First-principles data

In2Ga2SeS3, sheet; PBEsol+D3 (remark: doubtful: it includes the strain energy of another functional's geometry); alloy formation energy referenced to the corresponding InGaS2 and InGaSe2 sheets: 10.00 meV/atom
tetragonal Fe4Mn2CoPt in No. 123; optB88-vdW (remark: doubtful: it includes the strain energy of another functional's geometry); mixing energy relative to Fe4Co3Pt and Fe4Mn3Pt in the P4/mmm structure: 18.76 meV/atom
cubic ZnCdAl4O8 in No. 216, neutral Cd(Al), 28 atoms per supercell; HSE03; calculated ε(lowest unoccupied) − ε(highest occupied): 0.163 eV; max. atomic spin moment m_s: 0.157 Bohr magnetons
hexagonal Ta3WN4 in No. 187, neutral V(Ta) (site 1 of 2), 32-atom supercell, referenced to the pure elements; GGA-PBEsol; formation enthalpy: 1.84 eV
monoclinic Al5InAs6 in No. 8, (010) face, 18.3 Å thick; revPBE; E_vac − E_CBM: 4.06 eV
monoclinic Zr8C3N5 in No. 8; r²SCAN; density of states within about 0.4 eV of the Fermi energy: 0.270 states/eV per atom
hexagonal CsTiBr3 in No. 194; GGA-PBEsol; magnetic moment: 0.28 μB per atom
VCrO2Cl2 in Pmm2, sheet, 1 layer; PBEsol+U; max. atomic spin moment m_s: 2.568 Bohr magnetons
TaSe2 in P63/mmc; PBE+D3(BJ) (remark: doubtful); density of states within about 0.4 eV of the Fermi energy: 0.649 states/eV per atom
rhombohedral Ti3InO6 in No. 146; HSE; max. atomic spin moment m_s: 0.758 Bohr magnetons
monoclinic PtSSe in No. 11, neutral V(Pt), 24-atom supercell, referenced to the pure elements; PBE+D3(BJ); formation enthalpy: 2.78 eV
tetragonal CaC2, (110) face, 16.2 Å thick; GGA-PBEsol; specific surface energy: 0.43 J/m²
trigonal MgZnSe2 in No. 156, (11-20) face, 6.2 Å thick; r2SCAN+D4; E_vac − E_CBM: 3.16 eV
hexagonal MnBi in No. 194; r²SCAN; density of states within about 0.4 eV of the Fermi energy: 0.367 states/eV per atom; DOS spin polarization near E_F: 16.88 %; max. atomic spin moment m_s: 4.047 Bohr magnetons [experiment: ordered moment 3.9 μB (for Mn, at 5 K, by neutron diffraction, on a single crystal)]
rhombohedral CSi3 in No. 160, P(Si) (next to 3 C), site fraction 1/21; PBE+D3 (remark: doubtful); density of states within about 0.4 eV of the Fermi energy: 0.155 states/eV per atom
tetragonal TiAl2 in No. 141, neutral C(i), supercell of 24 atoms, under aluminum-rich conditions; SCAN (remark: doubtful: it includes the strain energy of another functional's geometry); formation enthalpy: 0.01 eV